First-principles data

| formula | space group | system | functional | remark | result | experiment |
|---|---|---|---|---|---|---|
| defect chalcopyrite cadmium thiogallate | I-4 | 3 GPa | PBEsol | - | elastic modulus C13 48.26 GPa; elastic modulus C33 72.04 GPa; elastic modulus C44 38.85 GPa; ν (Hill average) 0.303; isotropic aggregate VP 4.476 km/s; aggregate shear-wave velocity VS 2.378 km/s | - |
| cubic perovskite cesium magnesium fluoride | - | - | PBEsol | without LO-TO splitting | highest phonon wavenumber at q = 0 (without LO–TO splitting) 309 cm^-1 | - |
| BiK₂Cs | Fm-3m | using the CsK₂Sb cell parameters | r2SCAN | - | ⟨dNN⟩ 3.744 Å; average nearest-neighbor distance at the 8-coordinate Bi site 3.744 Å | - |
| rocksalt cesium hydride | Fm-3m | - | r2SCAN | - | hole effective mass mh* harmonically averaged over directions 0.755 m0 | - |
| rhombohedral trinickel disulfide | - | - | PET-OMAD-S (machine-learned potential) | - | B0 143 GPa | - |
| PtRuZrSi₂ | I-4m2 | using the ZrRuNiSi₂ cell parameters | r2SCAN | - | ⟨dNN⟩ 2.421 Å; average nearest-neighbor distance at the 4-coordinate Pt site 2.342 Å | - |
| BN | F-43m | at 16 GPa | PBEsol | - | average volume per atom 5.6 Å³/atom | BN (F-43m) at ambient pressure: volume = 5.91 Å³/atom (diffraction) |
| purple plague (AuAl2) | Fm-3m | +2% biaxial strain in the (001) plane, other dimensions held | AM05 | - | electronic density of states near the Fermi level (within about 0.2 eV) 0.304 states/eV per atom; ⟨vF⟩ 10.91 10⁵ m/s; energy difference ΔE with respect to the unstrained lattice 11.09 meV atom⁻¹; mean biaxial stress (tension positive) 4.635 GPa | - |
| yttrium nitride (YN) | Fm-3m | using the ScN cell parameters | r2SCAN | - | calculated VBM–CBM gap 0.00 eV | - |
| wurtzite ZnS | P63mc | +1% biaxial strain in the (0001) plane | HSE06 | - | calculated lowest direct band-gap energy E_dir 3.538 eV | unstrained ZnS (2H, P63mc): band gap = 3.91 eV (2 K, gap at Gamma) |
| Nb2Si | P-3m1 | - | BLYP | - | electronic density of states near the Fermi level (within about 0.2 eV) 0.557 states/eV per atom; ⟨vF⟩ 5.409 10⁵ m/s | - |
| B2 RuAl | Pm-3m | - | PBEsol | - | electronic density of states near the Fermi level (within about 0.4 eV) 0.749 states/eV per atom; Hill-averaged shear modulus GH 114.7 GPa; Young's modulus (Voigt–Reuss–Hill average) 293.3 GPa; elastic modulus C11 338.5 GPa; elastic modulus C12 161.7 GPa; elastic modulus C44 136.5 GPa | shear modulus = 106 GPa (polycrystal, experimental column of Table 8), Young's modulus = 271 GPa (polycrystal, experimental column of Table 8) |
| hexagonal yttrium oxysulphide | - | - | HSE06@PBE | - | calculated VBM–CBM gap 4.20 eV | band gap = 4.8 eV |
| wurtzite ZnO | P63mc | -0.5% biaxial strain in the (0001) plane | PET-OMAD-S (machine-learned potential) | - | average volume per atom 11.8 Å³/atom | unstrained ZnO (P63mc): volume = 11.90 Å³/atom (293 K, diffraction) |
| hcp zinc | - | - | r2SCAN | - | electronic density of states near the Fermi level (within about 0.2 eV) 0.183 states/eV per atom; ⟨vF⟩ 15.25 10⁵ m/s; ħω_p (directional average) 9.151 eV; Drude plasma frequency for light polarized in the basal plane 8.581 eV; intraband plasma energy for polarisation parallel to the c axis 10.20 eV; mean ρ0 × λ over crystal directions 9.545 10⁻¹⁶ Ω m² | plasma energy = 10.01 eV |
| Pb4Se3S | Pm-3m | - | PBEsol | - | theoretical density 8.189 g/cc; ⟨dNN⟩ 3.030 Å; a-axis lattice constant 6.060 Å; mean separation ⟨d⟩ between selenium and its 6 closest neighbors 3.030 Å; mean separation ⟨d⟩ between sulfur and its 6 closest neighbors 3.030 Å | - |